| crystal | symmetry | case | functional | remark | result | observed |
|---|---|---|---|---|---|---|
| orthorhombic La2Co4MgZn | Amm2 | same cell size and shape as Sc2Co4MgZn | PBEsol | - | electronic density of states near the Fermi level (within about 0.2 eV) 0.433 states/eV per atom | - |
| orthorhombic MnFe3Pd3Ni | Pmm2 | - | PBEsol | doubtful: the average over energy may be far from the value at the Fermi level itself, and can even change the other way | electronic density of states near the Fermi level (within about 0.2 eV) 0.697 states/eV per atom | - |
| monoclinic FePd2Ni | P2/m | at 12 gigapascals | revTPSS | - | calculated electronic band gap 0.00 eV | - |
| tetragonal Zr4V5 | I4/mmm | ferromagnetic | PBEsol | - | calculated electronic band gap 0.00 eV | - |
| trigonal MgNi2Zn3Si2 | P3m1 | - | PET-OMat-S (machine-learned potential) | - | elastic stiffness constant C44 46.33 GPa; Poisson's ratio (Hill) 0.269; longitudinal wave velocity of the polycrystalline aggregate 5.547 km/s; polycrystalline shear wave velocity 3.118 km/s; Debye temperature (elastic) 427.6 K | - |
| K2BaMnV2O8 | P-3m1 | -2% biaxial strain in the (11-20) plane | PBEsol+U | - | net spin moment 0.36 μB/atom | - |
| Sc6P4SeS | C2 | - | PET-MAD-S 1.6 (machine-learned potential) | - | lowest q = 0 optical phonon frequency ν_opt (minus sign if imaginary) 123.4 cm^-1 | - |
| tetragonal Ta2Ti2BiSb | I4mm | - | PET-MAD-S 1.6 (machine-learned potential) | without LO-TO splitting | maximum zone-center phonon frequency (no LO-TO splitting) 279 cm^-1 | - |
| LaNbB4 | P6/mmm | - | PBEsol | - | calculated electronic band gap 0.00 eV | - |
| trigonal Al6Se5S | P3m1 | (0001) biaxial strain, ε = +3% | HSE06+D3 | - | relative change in the (0001) interplanar spacing -1.811 % | - |
| orthorhombic NbV5 | Cmmm | -1.5% biaxial strain parallel to (001), zero out-of-plane strain | EV93 | - | calculated electronic band gap 0.00 eV | - |
| rhombohedral Y2Zn17 | R-3m | (0001) biaxial strain, ε = -1.2% | r2SCAN | - | R at 589 nm 57.31 %; refractive index at 589 nm 3.756; extinction coefficient at 589 nm 3.546; refractive index at 193 nm 0.515; extinction coefficient at 193 nm 2.232 | - |
| monoclinic CaTiF5 | C2/c | - | r2SCAN | - | highest spin moment of any atom 0.756 Bohr magnetons | - |
| cubic Na2Se | Pn-3m | - | AM05 | - | average volume per atom 41.2 Å³ per atom | Na2Se (Fm-3m): volume = 26.31 Å³/atom (diffraction) |
| rhombohedral AgBC4PN3 | R3m | +2.4% strain along [11-20], no Poisson relaxation | HSE06 | - | calculated Eg (direct) 5.239 eV; strain energy 1.005 meV/atom; uniaxial stress σ (positive in tension) 0.849 GPa | - |
| orthorhombic Au4Ag3 | Immm | - | optB88-vdW | - | electronic density of states near the Fermi level (within about 0.2 eV) 0.235 states/eV per atom | - |
| Hf2Nb3AlN6 | Amm2 | - | PBEsol | - | heat of formation -1.32 eV atom⁻¹ | - |
| orthorhombic Ru2Co3PtAl2 | Pmmm | - | HSE06 | doubtful: it relaxed to a cell whose proportions differ from the given one's by over 8% | electronic density of states near the Fermi level (within about 0.2 eV) 0.353 states/eV per atom | - |
| tetragonal PrScOS2 | P4/nmm | - | PBEsol | - | electronic density of states near the Fermi level (within about 0.2 eV) 1.553 states/eV per atom; spin polarization ratio near the Fermi energy 93.42 %; highest spin moment of any atom 1.703 Bohr magnetons | - |
| monoclinic C5H4N2O2 | P21/m | at 2 gigapascals | HISS | - | CBM effective mass 2.33 m₀ | - |
| monoclinic Ag5Sn3 | C2/m | - | HSE06 | - | average volume per atom 20.8 Å³ per atom | - |
| rhombohedral Co4NiAg3 | R-3m | - | PET-OMat-S (machine-learned potential) | - | bulk modulus B 141 GPa | - |
| monoclinic Mg2Zn2S2TeSe | Pm | same cell size and shape as Mg2Cd2S2TeSe | SOGGA11-X | - | calculated Eg (direct) 3.579 eV; median photon energy of the optical transitions 8.200 eV | - |
| monoclinic ScAg5 | C2/m | +2% biaxial strain parallel to (010), zero out-of-plane strain | HSE06 | - | electronic density of states near the Fermi level (within about 0.2 eV) 0.409 states/eV per atom; strain energy 7.487 meV/atom; mean in-plane normal stress in the tension-positive convention 3.098 GPa | - |